CoBr2 in P-3m1 by optB88-vdW (remark: in its own antiferromagnetic order) => net magnetization 0.00 Bohr magnetons per atom
Fe₂B₂O₅ in P1̄ by BLYP (remark: in its own antiferromagnetic order) => net magnetization 0.00 Bohr magnetons per atom
C14 ScMn₂ in P6₃/mmc by revPBE+D3 (remark: in its own antiferromagnetic order) => net magnetization 0.00 Bohr magnetons per atom
Cs₂CuCl₄ in Pnma by B3LYP => net magnetization 0.14 Bohr magnetons per atom [measured: Cs2CuCl4 (tetragonal layered, I4/mmm): saturation moment per atom = 0.1557 μB (in the basal plane, 2 K, SQUID magnetization)]
L21 Ni₂MnGa by OFR2 => net magnetization 1.06 Bohr magnetons per atom [measured: saturation moment per atom = 1 μB (bulk samples)]
CsCl-type HfRu by rVV10 => net magnetization 0.00 Bohr magnetons per atom
NaCrSi2O6 in C2/c by rev-vdW-DF2 (remark: in its own antiferromagnetic order) => net magnetization 0.00 Bohr magnetons per atom
spinel CoCr₂O₄ by PBE+U => net magnetization 0.43 Bohr magnetons per atom [measured: saturation moment per atom = 0.0257 μB (spinel, 4 K)]
L12-ordered Fe₃Pt by rev-vdW-DF2 => net magnetization 2.10 Bohr magnetons per atom [measured: saturation moment per atom = 2.2 μB (Cu3Au (L1_2) type, ordered, extrapolated to 0 K, magnetization)]
cubic spinel CdCr₂O₄ by PBE0 (remark: in its own antiferromagnetic order) => net magnetization 0.00 Bohr magnetons per atom
C14 NbMn₂ by PBE+D3 (remark: in its own antiferromagnetic order) => net magnetization 0.00 Bohr magnetons per atom
Y₂Fe₁₄B in P4₂/mnm by HSEsol => net magnetization 2.11 Bohr magnetons per atom [measured: saturation moment per atom = 1.79 μB]
orthorhombic EuF₃ by BLYP => net magnetization 1.50 Bohr magnetons per atom
Pd2TiIn in Fm-3m by PBE+D3 => net magnetization 0.00 Bohr magnetons per atom
Magnéli phase V₄O₇ by DFT (PBE) => net magnetization 0.55 Bohr magnetons per atom
Pb4FeSb6S14 in P21/c by optB86b-vdW => net magnetization 0.00 Bohr magnetons per atom
Fe3Al2Si3O12 in Ia-3d by RPBE => net magnetization 0.20 Bohr magnetons per atom
Th₃Si₂ in P4/mbm by vdW-DF3-opt2 => net magnetization 0.00 Bohr magnetons per atom
YbPO4 in I41/amd by SCAN (remark: in its own antiferromagnetic order) => net magnetization 0.00 Bohr magnetons per atom
cubic FeGe by optB88-vdW => net magnetization 0.52 Bohr magnetons per atom [measured: saturation moment per atom = 0.5 μB (B20, bulk, field-saturated helimagnet)]
O'3-NaNiO₂ in C2/m by vdW-DF3-opt2 => net magnetization 0.25 Bohr magnetons per atom
C1b MnPtSn by DFT (PBE) => net magnetization 1.22 Bohr magnetons per atom [measured: saturation moment per atom = 1.17 μB (C1b)]
calcite-type VBO₃ in R3̄c by r²SCAN+rVV10 => net magnetization 0.40 Bohr magnetons per atom [measured: net moment = 0.362 μB/atom (from static magnetisation)]
lacunar spinel GaMo₄S₈ in F4̄3m by DFT (PBEsol) => net magnetization 0.08 Bohr magnetons per atom
rock-salt EuTe by vdW-DF-cx => net magnetization 3.50 Bohr magnetons per atom
α-CoI₂ by r²SCAN0 (remark: in its own antiferromagnetic order) => net magnetization 0.00 Bohr magnetons per atom
1T-NiTe2 in P-3m1 by revPBE => net magnetization 0.00 Bohr magnetons per atom
LaCoGe₃ in I4mm by B3LYP => net magnetization 0.00 Bohr magnetons per atom
orthoferrite TbFeO₃ by r²SCAN+D4 (remark: in its own antiferromagnetic order; 4f moments left out) => net magnetization 0.00 Bohr magnetons per atom
beta-MnB by optB88-vdW => net magnetization 0.93 Bohr magnetons per atom [measured: saturation moment per atom = 0.96 μB (0 K)]
FeTe₂O₅Br in P2₁/c by RPBE (remark: it relaxed far from the starting structure; in its own antiferromagnetic order) => net magnetization 0.00 Bohr magnetons per atom
Heusler Co₂MnSn by BEEF-vdW => net magnetization 1.27 Bohr magnetons per atom [measured: net moment = 1.26 μB/atom (at 5 K, by SQUID magnetometry, on a polycrystal)]